* TaRh2Zn in Fm-3m, No. 225: DFT (r2SCAN) volume 15 Å³ per atom
* SbOCl in C2/m, No. 12: r2SCAN+rVV10 volume 22 Å³ per atom [observed: SbOCl (P21/c): volume = 22.66 Å³/atom (diffraction)]
* MgZn3Ti2O8 in C2/m, No. 12: DFT (r2SCAN) volume 11 Å³ per atom
* CaAlNbO5 in Cc, No. 9: DFT (r2SCAN) volume 13 Å³ per atom
* Mg2Zn3Ga in P63/mmc, No. 194: DFT (r2SCAN) volume 16 Å³ per atom
* Hf4C3F2 in P-3m1, No. 164: r2SCAN+rVV10 volume 13 Å³ per atom
* Li2AgAl in F-43m, No. 216: r2SCAN+rVV10 volume 15 Å³ per atom [observed: volume = 16.00 Å³/atom (diffraction)]
* LiBaCl3 in Cmcm, No. 63: DFT (r2SCAN) volume 25 Å³ per atom
* Mg2Rh in I4/mmm, No. 139: DFT (PBEsol) volume 17 Å³ per atom
* MgTiO2 in R3m: DFT (r2SCAN) volume 9 Å³ per atom
* PdPt2S6 in P3m1: r2SCAN+rVV10 volume 19 Å³ per atom
* stannite-type CuZn2InSe4: r2SCAN+rVV10 volume 23 Å³ per atom
* ThCN in C2/m, No. 12: r2SCAN+rVV10 volume 17 Å³ per atom
* LiPtZnAl in F-43m: DFT (r2SCAN) volume 14 Å³ per atom
* paraelectric SbSI in Pnma, No. 62: r2SCAN+rVV10 volume 30 Å³ per atom [observed: volume = 29.73 Å³/atom (diffraction)]
* TlAsF6 in R-3, No. 148: r2SCAN+rVV10 volume 14 Å³ per atom
* FeCoAl2 in P4/mmm, No. 123: DFT (r2SCAN) volume 12 Å³ per atom
* HgMo6S8 in R-3: DFT (r2SCAN) volume 19 Å³ per atom
* YZrCN in P4/mmm, No. 123: DFT (r2SCAN) volume 14 Å³ per atom
* BaPdBi in P213, No. 198: DFT (PBEsol) volume 31 Å³ per atom
* ScCoAl5 in P4/mmm, No. 123: DFT (r2SCAN) volume 16 Å³ per atom
* TlPb2Sb in P4/nmm, No. 129: DFT (r2SCAN) volume 31 Å³ per atom
* In2Te3S2 in Cmc21, No. 36: r2SCAN+rVV10 volume 31 Å³ per atom
* Ti2In5 in P4/mbm: r2SCAN+rVV10 volume 21 Å³ per atom
* Na4PtH4 in I4/m, No. 87: r2SCAN+rVV10 volume 14 Å³ per atom
* CsHSO4 in P21/m, No. 11: r2SCAN+rVV10 volume 15 Å³ per atom [observed: CsHSO4 (P21/c): volume = 16.31 Å³/atom (diffraction)]
* AcAu5In in I-4m2, No. 119: DFT (r2SCAN) volume 21 Å³ per atom
* CaGaSiH in P4/nmm, No. 129: DFT (r2SCAN) volume 17 Å³ per atom [observed: CaGaSiH (P3m1): volume = 17.26 Å³/atom (diffraction)]
* LuMgPd2 in P63/mmc, No. 194: DFT (r2SCAN) volume 19 Å³ per atom
* ThGaH in Cmcm, No. 63: r2SCAN+rVV10 volume 17 Å³ per atom
* Ta2O3(C2O4)2 in Cmmm, No. 65: r2SCAN+rVV10 volume 14 Å³ per atom
* Sn2SeCl2 in P-3m1: r2SCAN+rVV10 volume 28 Å³ per atom